Benchmark for CePdIn (P-62m)

Density. Calculations give 8.54 g/cm³ with DFT (r2SCAN) and 8.59 g/cm³ with DFT (PBE). Experiment gives 8.605 g/cm³ (Fe2P type).

Band gap. Calculations give 0.00 eV with DFT (PBE) and 0.00 eV with DFT (r2SCAN). Measurements give 0 eV (a metal, no gap).

Volume. Calculations give 23.27 Å³/atom with DFT (PBE) and 23.41 Å³/atom with DFT (r2SCAN). In the lab it is 22.95 Å³/atom (293 K, diffraction).